Calculations on sodium chlorate (#198) with optB86b-vdW yield a theoretical band gap of 5.5 eV.
With vdW-DF-cx, we obtain for orthorhombic palladium diselenide (remark: the same as without the splitting, since it is a metal in vdW-DF-cx) a highest phonon at Γ with LO-TO splitting of 193 cm⁻¹.
With revPBE, we obtain for Heusler Cu2NiSn an energy of formation of 0.1 eV per atom. In the lab, Cu2NiSn (alloy, Fm-3m) shows a formation enthalpy of -56.39 kJ/mol (298 K, tin solution drop calorimetry).
Calculations on CsGdCdSe3 (Cmcm) with r²SCANh (remark: in its own antiferromagnetic order) yield a net moment of 0.0 μB per atom.
With SCAN, we obtain for diamond-cubic germanium (#227) a TO phonon at Γ of 298 cm⁻¹ and a LO phonon at Γ of 298 cm⁻¹. When Ge (Fd-3m) is measured, the zone-centre TO phonon is 37.3 meV (zone-centre optical phonon) and the zone-centre LO phonon is 298 cm⁻¹ (diamond, 290 K).
Calculations on S3TaTl (#62) with r²SCAN+D3 yield a volume of 23 Å³ per atom. In experiments on it, the volume is 22.97 Å³/atom (diffraction).
Calculations on barium hydride (#62) with PBE yield a lattice constant a of 6.826 Å, a lattice constant b of 4.155 Å and a lattice constant c of 7.845 Å. Measurements on it find a = 6.81, b = 4.168, c = 7.87 Å (powder X-ray diffraction, on the paper's own axes).
With r²SCAN0, we obtain for KDP-type ammonium dihydrogen arsenate an electronic permittivity of 2.33.